ferrous sulfate [Pnma, no. 62]
functional: rev-vdW-DF2
mean atomic volume: 12 Å3/atom
experimental value: volume 11.81 Å³/atom (293 K, diffraction)

EuAuSb [P63/mmc, no. 194]
functional: DFT (PBEsol)
mean atomic volume: 25 Å3/atom
experimental value: volume 26.70 Å³/atom (diffraction)

HoRh2 [Fd-3m]
functional: vdW-DF-cx
mean atomic volume: 17 Å3/atom
experimental value: volume 17.06 Å³/atom (diffraction)

L12 TmPt3
functional: DFT (PBEsol)
mean atomic volume: 16 Å3/atom
experimental value: volume 16.48 Å³/atom (diffraction)

indium(III) bromide [C2/m, no. 12]
functional: PET-OMat (a learned potential that was trained on PBE), at its own relaxed structure and not DFT's
mean atomic volume: 38 Å3/atom
experimental value: volume 30.33 Å³/atom (diffraction)

spinel MnCr2S4 [Fd-3m]
functional: OFR2
mean atomic volume: 18 Å3/atom
experimental value: volume 18.45 Å³/atom (diffraction)

Cs2Hg6S7 [P42nm, no. 102]
functional: RPBE
mean atomic volume: 31 Å3/atom
experimental value: volume 27.62 Å³/atom (215 K, diffraction)

NdB6 [Pm-3m]
functional: revPBE+D3
mean atomic volume: 10 Å3/atom
experimental value: volume 10.05 Å³/atom (diffraction)

Rb2CuVS4 [Fddd]
functional: revTPSS
mean atomic volume: 27 Å3/atom
experimental value: volume 26.55 Å³/atom (293 K, diffraction)

Zr2Ga [I4/mcm, no. 140]
functional: rVV10
mean atomic volume: 21 Å3/atom
experimental value: volume 20.39 Å³/atom (diffraction)

orthorhombic iron disilicide
functional: r²SCAN0
mean atomic volume: 12 Å3/atom
experimental value: volume 12.54 Å³/atom (diffraction)

o-Ni4B3
functional: MS2
mean atomic volume: 8 Å3/atom
experimental value: volume 8.36 Å³/atom (diffraction)

ferroelectric sodium nitrite
functional: BLYP
mean atomic volume: 14 Å3/atom
experimental value: volume 13.92 Å³/atom (diffraction)

C15 CaAl2
functional: r²SCAN, at 300 K with vibrations
mean atomic volume: 22 Å3/atom
experimental value: volume 21.49 Å³/atom (diffraction)

antimony sulfobromide [Pnma, no. 62]
functional: rVV10
mean atomic volume: 28 Å3/atom
experimental value: volume 26.75 Å³/atom (diffraction)

molybdenum tribromide [Pmmn, no. 59]
functional: DFT (r2SCAN)
mean atomic volume: 31 Å3/atom
experimental value: volume 28.53 Å³/atom (diffraction)